rozenite (FeSO4·4H2O): theory against experiment

### Formation energy
| source | value | notes |
|---|---|---|
| r2SCAN+U+rVV10 | -1.28 eV/atom | calculated |
| measured | -2129 kJ/mol for FeH8SO8, or -1.226 eV per atom | formation enthalpy, at 298 K |

### Density
| source | value | notes |
|---|---|---|
| r2SCAN+U+rVV10 | 2.4 g/cm³ | calculated |
| measured | 2.28 g/cm³ | rozenite, calculated from X-ray cell |
| measured | 2.29 g/cm³ | rozenite, calculated from unit cell, X-ray |

### Volume
| source | value | notes |
|---|---|---|
| r2SCAN+U+rVV10 | 8.61 Å³/atom | calculated |
| measured | 9.04 Å³/atom | diffraction |